formula  space group  method  result  experiment
cubic Ta₃W₅ intermetallic  Im3̄m  EAM (force field)  arithmetic mean of the Voigt and Reuss shear moduli 116.4 GPa; polycrystalline Young's modulus (Hill) 303.8 GPa; single-crystal elastic constant C11 391.9 GPa; single-crystal elastic constant C12 194.3 GPa; single-crystal elastic constant C44 129.8 GPa; Hill-averaged Poisson ratio 0.305  -
orthorhombic ordered CrSn₀.₅Ge₁.₅  Amm2  HSE  arithmetic mean of the Voigt and Reuss shear moduli 106.3 GPa; polycrystalline Young's modulus (Hill) 257.4 GPa; maximum zone-centre phonon frequency ω_max of the modelled cell 312.6 1/cm; CrSn₂–CrGe₂ mixing energy (I4/mmm endmembers as reference) 59.59 meV per atom; Hill-averaged Poisson ratio 0.211; aggregate compressional wave velocity V_P 5.906 km s⁻¹  -
rhombohedral ordered Hg₀.₄Zn₀.₆Se₀.₂Te₀.₈  R3m  Stillinger-Weber (force field)  arithmetic mean of the Voigt and Reuss shear moduli 18.27 GPa; polycrystalline Young's modulus (Hill) 48.78 GPa; single-crystal elastic constant C11 77.00 GPa; single-crystal elastic constant C12 37.67 GPa; single-crystal elastic constant C13 34.62 GPa; single-crystal elastic constant C33 76.41 GPa  -
orthorhombic TiAgNaRb₂Te₄  C222  MACE-MPA-0+D3(BJ) (machine-learned potential)  arithmetic mean of the Voigt and Reuss shear moduli 7.54 GPa; polycrystalline Young's modulus (Hill) 19.71 GPa; Hill-averaged Poisson ratio 0.306; aggregate compressional wave velocity V_P 2.459 km s⁻¹; isotropic aggregate V_S 1.299 km s⁻¹; Debye temperature from elastic constants 131.5 K  -
trigonal GaB₂NSb₂  P3m1  PET-MAD-S 1.6 (machine-learned potential)  arithmetic mean of the Voigt and Reuss shear moduli 70.20 GPa; polycrystalline Young's modulus (Hill) 171.4 GPa; single-crystal elastic constant C11 209.4 GPa; single-crystal elastic constant C12 57.25 GPa; single-crystal elastic constant C13 36.30 GPa; single-crystal elastic constant C33 244.0 GPa  -
orthorhombic MoVSiGe  Pmm2  PET-OMAD-S (machine-learned potential)  arithmetic mean of the Voigt and Reuss shear moduli 71.66 GPa; polycrystalline Young's modulus (Hill) 188.7 GPa; Hill-averaged Poisson ratio 0.316; aggregate compressional wave velocity V_P 6.096 km s⁻¹; isotropic aggregate V_S 3.159 km s⁻¹; Debye temperature from elastic constants 433.6 K  -
orthorhombic ordered Ga₀.₂₅Al₀.₇₅Sb₀.₇₅As₀.₂₅  Pmm2  PET-MAD-S 1.6 (machine-learned potential)  arithmetic mean of the Voigt and Reuss shear moduli 30.34 GPa; polycrystalline Young's modulus (Hill) 76.62 GPa; maximum zone-centre phonon frequency ω_max of the modelled cell 344.6 1/cm; GaAl₃As₄–GaAl₃Sb₄ mixing energy (Pmm2 endmembers as reference) 28.69 meV per atom; Hill-averaged Poisson ratio 0.263; empirical-model Hv 4.582 GPa  -
cubic AlSr₂AsO₆  Fm3̄m  GGA-PBEsol  arithmetic mean of the Voigt and Reuss shear moduli 128.1 GPa; polycrystalline Young's modulus (Hill) 310.3 GPa; Hill-averaged Poisson ratio 0.211; aggregate compressional wave velocity V_P 7.772 km s⁻¹; isotropic aggregate V_S 4.703 km s⁻¹  -
tetragonal YZn₂Ge (yttrium zinc germanide)  P4/mmm  PET-OMAD-S (machine-learned potential)  arithmetic mean of the Voigt and Reuss shear moduli 49.31 GPa; polycrystalline Young's modulus (Hill) 122.3 GPa; single-crystal elastic constant C11 145.4 GPa; single-crystal elastic constant C12 62.46 GPa; single-crystal elastic constant C13 46.56 GPa; single-crystal elastic constant C33 112.3 GPa  -
monoclinic RbNa₂Sc₃S₆ (rubidium sodium scandium sulfide)  Cm  GGA-PBEsol  arithmetic mean of the Voigt and Reuss shear moduli 27.06 GPa; polycrystalline Young's modulus (Hill) 69.22 GPa; Hill-averaged Poisson ratio 0.279; aggregate compressional wave velocity V_P 5.465 km s⁻¹; isotropic aggregate V_S 3.026 km s⁻¹  -
orthorhombic SrZn₂GaGe (strontium zinc gallium germanide)  Imm2  PET-MAD-S 1.6 (machine-learned potential)  arithmetic mean of the Voigt and Reuss shear moduli 38.99 GPa; polycrystalline Young's modulus (Hill) 95.06 GPa; Hill-averaged Poisson ratio 0.219; aggregate compressional wave velocity V_P 4.259 km s⁻¹; isotropic aggregate V_S 2.555 km s⁻¹; Debye temperature from elastic constants 309.7 K  -
monoclinic Ti₃Zn₂CuGa₆ intermetallic  C2/m  PET-OMat-S (machine-learned potential)  arithmetic mean of the Voigt and Reuss shear moduli 60.61 GPa; polycrystalline Young's modulus (Hill) 151.6 GPa; maximum zone-centre phonon frequency ω_max of the modelled cell 274.3 1/cm; TiZnGa₂–TiCuGa₂ mixing energy (P4/mmm endmembers as reference) -11.30 meV per atom; Hill-averaged Poisson ratio 0.251; aggregate compressional wave velocity V_P 5.126 km s⁻¹  -
rhombohedral In₃Ga₂As₂Bi₃  R3m  PET-MAD-S 1.6+D3(BJ) (machine-learned potential)  arithmetic mean of the Voigt and Reuss shear moduli 23.56 GPa; polycrystalline Young's modulus (Hill) 60.41 GPa; single-crystal elastic constant C11 80.92 GPa; single-crystal elastic constant C12 30.40 GPa; single-crystal elastic constant C13 25.85 GPa; single-crystal elastic constant C33 90.34 GPa  -
PtCu4  I4/m  PET-OMat-S (machine-learned potential)  arithmetic mean of the Voigt and Reuss shear moduli 48.84 GPa; polycrystalline Young's modulus (Hill) 133.1 GPa; single-crystal elastic constant C11 215.9 GPa; single-crystal elastic constant C12 127.6 GPa; single-crystal elastic constant C13 142.2 GPa; single-crystal elastic constant C33 198.5 GPa  -
trigonal La₄Y₂O₉ (lanthanum yttrium oxide)  P3m1  GGA-PBEsol  arithmetic mean of the Voigt and Reuss shear moduli 40.09 GPa; polycrystalline Young's modulus (Hill) 109.1 GPa; single-crystal elastic constant C11 218.4 GPa; single-crystal elastic constant C12 141.2 GPa; single-crystal elastic constant C13 89.69 GPa  -
BaZn2Sn  R-3m  SevenNet-0 (machine-learned potential)  arithmetic mean of the Voigt and Reuss shear moduli 7.86 GPa; polycrystalline Young's modulus (Hill) 21.96 GPa; single-crystal elastic constant C11 51.46 GPa; single-crystal elastic constant C12 34.15 GPa; single-crystal elastic constant C13 28.08 GPa; single-crystal elastic constant C33 41.88 GPa  -
triclinic ordered LiCdBr₀.₅Cl₂.₅  P1  MACE-MPA-0 (machine-learned potential)  arithmetic mean of the Voigt and Reuss shear moduli 12.09 GPa; polycrystalline Young's modulus (Hill) 31.97 GPa; Hill-averaged Poisson ratio 0.323; aggregate compressional wave velocity V_P 3.605 km s⁻¹; isotropic aggregate V_S 1.845 km s⁻¹; Debye temperature from elastic constants 215.8 K  -
orthorhombic ordered Cd₀.₂₅Zn₀.₅Hg₀.₂₅S₀.₂₅Te₀.₇₅  Amm2  Stillinger-Weber (force field)  arithmetic mean of the Voigt and Reuss shear moduli 21.78 GPa; polycrystalline Young's modulus (Hill) 57.95 GPa; maximum zone-centre phonon frequency ω_max of the modelled cell 399.0 1/cm; CdHg₃STe₃–CdZn₃STe₃ mixing energy (Amm2 endmembers as reference) 8.203 meV per atom; Hill-averaged Poisson ratio 0.330; aggregate compressional wave velocity V_P 3.708 km s⁻¹  -
rhombohedral AgNaSn₂Cl₆ (silver sodium tin chloride)  R3  PET-MAD-S 1.6 (machine-learned potential)  arithmetic mean of the Voigt and Reuss shear moduli 2.83 GPa; polycrystalline Young's modulus (Hill) 7.74 GPa; single-crystal elastic constant C11 18.59 GPa; single-crystal elastic constant C12 13.58 GPa; single-crystal elastic constant C13 5.04 GPa; single-crystal elastic constant C33 10.71 GPa  -
cubic MgCu₄In intermetallic  F4̄3m  PET-OMAD-S (machine-learned potential)  arithmetic mean of the Voigt and Reuss shear moduli 44.11 GPa; polycrystalline Young's modulus (Hill) 115.8 GPa; single-crystal elastic constant C11 148.1 GPa; single-crystal elastic constant C12 79.93 GPa; single-crystal elastic constant C44 52.41 GPa; Hill-averaged Poisson ratio 0.312  -
Sr2Nb2O7  C2/m  PET-OMAD-S (machine-learned potential)  arithmetic mean of the Voigt and Reuss shear moduli 23.55 GPa; polycrystalline Young's modulus (Hill) 64.47 GPa; Hill-averaged Poisson ratio 0.369; aggregate compressional wave velocity V_P 5.283 km s⁻¹; isotropic aggregate V_S 2.407 km s⁻¹; Debye temperature from elastic constants 310.7 K  -
trigonal WMoRhAl₉ intermetallic  P312  MACE-MPA-0 (machine-learned potential)  arithmetic mean of the Voigt and Reuss shear moduli 66.25 GPa; polycrystalline Young's modulus (Hill) 171.6 GPa; single-crystal elastic constant C11 208.1 GPa; single-crystal elastic constant C12 99.24 GPa; single-crystal elastic constant C13 94.39 GPa; single-crystal elastic constant C33 272.0 GPa  -
tetragonal MgLaRhSi₂ (magnesium lanthanum rhodium silicide)  I4̄m2  MACE-MPA-0 (machine-learned potential)  arithmetic mean of the Voigt and Reuss shear moduli 55.05 GPa; polycrystalline Young's modulus (Hill) 140.5 GPa; single-crystal elastic constant C11 149.4 GPa; single-crystal elastic constant C12 73.01 GPa; single-crystal elastic constant C13 81.12 GPa; single-crystal elastic constant C33 179.2 GPa  -
rhombohedral MgSrF₂ (magnesium strontium fluoride)  R3̄m  PET-MAD-S 1.6 (machine-learned potential)  arithmetic mean of the Voigt and Reuss shear moduli 12.02 GPa; polycrystalline Young's modulus (Hill) 33.11 GPa; single-crystal elastic constant C11 53.28 GPa; single-crystal elastic constant C12 50.90 GPa; single-crystal elastic constant C13 20.47 GPa; single-crystal elastic constant C33 120.3 GPa  -
YSc2GaN4  Pmmm  PET-OMAD-S (machine-learned potential)  arithmetic mean of the Voigt and Reuss shear moduli 116.1 GPa; polycrystalline Young's modulus (Hill) 289.6 GPa; Hill-averaged Poisson ratio 0.247; aggregate compressional wave velocity V_P 7.947 km s⁻¹; isotropic aggregate V_S 4.608 km s⁻¹; Debye temperature from elastic constants 673.4 K  -
hexagonal Zr₃Ti₃CuSe₂ (zirconium titanium copper selenide)  P6̄2m  SevenNet-0 (machine-learned potential)  arithmetic mean of the Voigt and Reuss shear moduli 18.70 GPa; polycrystalline Young's modulus (Hill) 53.02 GPa; single-crystal elastic constant C11 115.6 GPa; single-crystal elastic constant C12 96.68 GPa; single-crystal elastic constant C13 102.6 GPa; single-crystal elastic constant C33 147.5 GPa  -
Mg3Ir2RhGa3  P-62m  PET-OMAD-S (machine-learned potential)  arithmetic mean of the Voigt and Reuss shear moduli 46.45 GPa; polycrystalline Young's modulus (Hill) 124.1 GPa; single-crystal elastic constant C11 206.6 GPa; single-crystal elastic constant C12 110.5 GPa; single-crystal elastic constant C13 101.5 GPa; single-crystal elastic constant C33 134.1 GPa  -
orthorhombic CuSbSe  Pmn2₁  PET-OMat-S (machine-learned potential)  arithmetic mean of the Voigt and Reuss shear moduli 20.63 GPa; polycrystalline Young's modulus (Hill) 55.98 GPa; Hill-averaged Poisson ratio 0.357; aggregate compressional wave velocity V_P 3.703 km s⁻¹; isotropic aggregate V_S 1.746 km s⁻¹; Debye temperature from elastic constants 210.0 K  -
rhombohedral Sc₂O₃ (scandium oxide)  R3̄  GGA-PBEsol  arithmetic mean of the Voigt and Reuss shear moduli 83.39 GPa; polycrystalline Young's modulus (Hill) 211.1 GPa; single-crystal elastic constant C11 323.6 GPa; single-crystal elastic constant C12 125.1 GPa; single-crystal elastic constant C13 75.17 GPa  Sc2O3 (Ia-3): shear modulus 90.5 GPa (on a polycrystal); Sc2O3 (cubic, Ia-3): Young's modulus 200 GPa
trigonal ZnCsSbCl₆  P312  PET-OMat-S (machine-learned potential)  arithmetic mean of the Voigt and Reuss shear moduli 5.15 GPa; polycrystalline Young's modulus (Hill) 13.82 GPa; single-crystal elastic constant C11 27.29 GPa; single-crystal elastic constant C12 15.82 GPa; single-crystal elastic constant C13 9.43 GPa; single-crystal elastic constant C33 15.30 GPa  -
rhombohedral ordered In₀.₈Ga₀.₂As₀.₈Sb₀.₂  R3m  PET-MAD-S 1.6 (machine-learned potential)  arithmetic mean of the Voigt and Reuss shear moduli 25.05 GPa; polycrystalline Young's modulus (Hill) 65.06 GPa; single-crystal elastic constant C11 93.27 GPa; single-crystal elastic constant C12 36.95 GPa; single-crystal elastic constant C13 31.15 GPa; single-crystal elastic constant C33 99.77 GPa  -
rhombohedral CdPb₄S₃Se₂  R3m  MACE-MPA-0 (machine-learned potential)  arithmetic mean of the Voigt and Reuss shear moduli 17.99 GPa; polycrystalline Young's modulus (Hill) 48.02 GPa; single-crystal elastic constant C11 68.21 GPa; single-crystal elastic constant C12 39.95 GPa; single-crystal elastic constant C13 37.83 GPa; single-crystal elastic constant C33 68.22 GPa  -